{"compound": "B2 BePd", "method": "r²SCAN", "DOS near EF (about ±0.2 eV) [states/eV per atom]": 0.388, "avg. Fermi velocity vF [10⁵ m/s]": 5.970}
{"compound": "delta′-NbN", "method": "optB88-vdW", "DOS near EF (about ±0.2 eV) [states/eV per atom]": 0.201, "avg. Fermi velocity vF [10⁵ m/s]": 4.371}
{"compound": "cubic LiCd", "space_group": "Pm-3m, cubic", "method": "GGA-PBE", "DOS near EF (about ±0.2 eV) [states/eV per atom]": 0.321}
{"compound": "Sc2BiRuO6", "space_group": "R3", "method": "GGA-PBE", "DOS near EF (about ±0.2 eV) [states/eV per atom]": 0.460, "spin polarization P close to the Fermi level [%]": -98.50, "largest single-site spin moment (m_max) [μB]": 0.830}
{"compound": "orthorhombic TiSi", "space_group": "Cmmm, orthorhombic", "system": "under biaxial strain of +3% in the (001) plane", "method": "GGA-PBE", "DOS near EF (about ±0.2 eV) [states/eV per atom]": 0.646, "⟨σ∥⟩ (tension positive) [GPa]": 5.179}
{"compound": "VZrTiS6", "system": "2D slab", "method": "r²SCAN", "DOS near EF (about ±0.2 eV) [states/eV per atom]": 0.342, "spin polarization P close to the Fermi level [%]": 95.57, "largest single-site spin moment (m_max) [μB]": 1.167}
{"compound": "rock-salt YSe", "space_group": "Fm-3m", "system": "at 1 GPa", "method": "GGA-PBEsol", "DOS near EF (about ±0.2 eV) [states/eV per atom]": 0.487, "avg. Fermi velocity vF [10⁵ m/s]": 8.603, "melting temperature [K]": 2445, "experiment": "YSe (Fm-3m) at ambient pressure: melting point = 2380 K (polycrystal, visual polythermal analysis)"}
{"compound": "orthorhombic ZrTiGe2", "space_group": "Pmmn, orthorhombic", "system": "at p = 9 GPa", "method": "GGA-PBE", "DOS near EF (about ±0.2 eV) [states/eV per atom]": 0.364}
{"compound": "rhombohedral Hf2Ti2TaN5", "space_group": "R3m, rhombohedral", "method": "TPSS", "DOS near EF (about ±0.2 eV) [states/eV per atom]": 0.356}
{"compound": "Cu6AlPb", "space_group": "Pmm2", "method": "GGA-PBEsol", "DOS near EF (about ±0.2 eV) [states/eV per atom]": 0.297}
{"compound": "TiAu", "space_group": "Pm-3m", "system": "on the lattice of TiPt", "method": "TPSS", "DOS near EF (about ±0.2 eV) [states/eV per atom]": 1.228, "avg. Fermi velocity vF [10⁵ m/s]": 2.993, "spin polarization P close to the Fermi level [%]": 21.79, "largest single-site spin moment (m_max) [μB]": 0.581, "experiment": "unstrained TiAu (orthorhombic Pmma): ordered moment = 0.15 μB (for Ti, neutron diffraction)"}
{"compound": "rock salt LaAs", "system": "under biaxial strain of +4.5% in the (001) plane", "method": "PBE+SOC", "remark": "doubtful", "DOS near EF (about ±0.2 eV) [states/eV per atom]": 0.078}
{"compound": "rhombohedral TaV2MoO6", "space_group": "R3, rhombohedral", "method": "GGA-PBE", "DOS near EF (about ±0.2 eV) [states/eV per atom]": 0.443, "spin polarization P close to the Fermi level [%]": 75.74, "largest single-site spin moment (m_max) [μB]": 1.183}
{"compound": "rhombohedral Cu6Sb3As", "space_group": "R-3m, rhombohedral", "method": "r²SCAN", "remark": "doubtful", "DOS near EF (about ±0.2 eV) [states/eV per atom]": 0.542}
{"compound": "trigonal Ga2NP", "space_group": "P3m1, trigonal", "method": "PBE+rVV10L", "DOS near EF (about ±0.2 eV) [states/eV per atom]": 0.220}
{"compound": "rhombohedral SnCdSeTe", "space_group": "R3m, rhombohedral", "system": "same cell size and shape as SnGeSeTe", "method": "PW91", "DOS near EF (about ±0.2 eV) [states/eV per atom]": 0.133}
{"compound": "trigonal Pt2Si3C3Sn2", "space_group": "P3m1, trigonal", "system": "same cell size and shape as Ge2Si3C3Sn2", "method": "r²SCAN", "DOS near EF (about ±0.2 eV) [states/eV per atom]": 0.330}
{"compound": "B2 MgSc", "system": "-1% [110] uniaxial strain", "method": "rVV10", "DOS near EF (about ±0.2 eV) [states/eV per atom]": 1.260, "avg. Fermi velocity vF [10⁵ m/s]": 2.993}
{"compound": "orthorhombic TiNbGe2", "space_group": "Cmmm, orthorhombic", "system": "at p = 10 GPa", "method": "r²SCAN", "DOS near EF (about ±0.2 eV) [states/eV per atom]": 0.434, "avg. Fermi velocity vF [10⁵ m/s]": 4.619}
{"compound": "B2 TiRu", "space_group": "Pm-3m, cubic", "method": "GGA-PBE", "DOS near EF (about ±0.2 eV) [states/eV per atom]": 0.274, "avg. Fermi velocity vF [10⁵ m/s]": 6.337}
{"compound": "monoclinic ScNb3", "space_group": "P2/m, monoclinic", "system": "-1% [100] uniaxial strain", "method": "r²SCAN", "DOS near EF (about ±0.2 eV) [states/eV per atom]": 1.246}
{"compound": "tetragonal PbCdSTe", "space_group": "P4/mmm, tetragonal", "system": "at p = 0.5 GPa", "method": "GGA-PBEsol", "DOS near EF (about ±0.2 eV) [states/eV per atom]": 0.146}
{"compound": "hexagonal TaNbN2", "space_group": "P-6m2, hexagonal", "system": "at p = 6 GPa", "method": "AM05", "DOS near EF (about ±0.2 eV) [states/eV per atom]": 0.081}
{"compound": "hexagonal NiCuSn2", "space_group": "P-6m2, hexagonal", "method": "TPSS", "DOS near EF (about ±0.2 eV) [states/eV per atom]": 0.395}
{"compound": "tetragonal SrNi2Ge2", "space_group": "I4/mmm, tetragonal", "system": "+3% strain along [001], no Poisson relaxation", "method": "GGA-PBE", "DOS near EF (about ±0.2 eV) [states/eV per atom]": 0.638, "strain energy Es [meV per atom]": 3.841, "uniaxial stress (tension positive) [GPa]": 2.263}
{"compound": "rhombohedral TiMo4", "space_group": "R-3m, rhombohedral", "method": "PW91", "DOS near EF (about ±0.2 eV) [states/eV per atom]": 0.906}
{"compound": "Ta2Nb3C2N3", "space_group": "Amm2", "system": "+2% biaxial strain in the (001) plane", "method": "LAK", "DOS near EF (about ±0.2 eV) [states/eV per atom]": 0.498}
{"compound": "L12 PdCo3", "method": "GGA-PBE", "DOS near EF (about ±0.2 eV) [states/eV per atom]": 1.143, "avg. Fermi velocity vF [10⁵ m/s]": 2.892, "spin polarization P close to the Fermi level [%]": -76.42, "Hill-averaged shear modulus GH [GPa]": 94.71, "Hill Young's modulus EH [GPa]": 243.5, "single-crystal elastic constant C11 [GPa]": 266.6}
{"compound": "YNiC2", "space_group": "Amm2", "system": "-2% biaxial strain in the (001) plane", "method": "DFT-LDA", "DOS near EF (about ±0.2 eV) [states/eV per atom]": 0.344, "avg. Fermi velocity vF [10⁵ m/s]": 3.366, "strain energy Es [meV per atom]": 9.609, "⟨σ∥⟩ (tension positive) [GPa]": -6.618}
{"compound": "orthorhombic HfMoO5", "space_group": "Amm2, orthorhombic", "method": "GGA-PBE", "remark": "doubtful", "DOS near EF (about ±0.2 eV) [states/eV per atom]": 0.179}
{"compound": "L12 Ni3Mn", "method": "GGA-PBE", "DOS near EF (about ±0.2 eV) [states/eV per atom]": 1.008, "spin polarization P close to the Fermi level [%]": 0.69, "largest single-site spin moment (m_max) [μB]": 3.241, "experiment": "ordered moment = 3.18 μB (Cu3Au type, ordered, for Mn, 298 K, neutron diffraction)"}
{"compound": "TiMoS2Se2", "space_group": "P3m1", "method": "r2SCAN+rVV10", "remark": "doubtful", "DOS near EF (about ±0.2 eV) [states/eV per atom]": 0.180}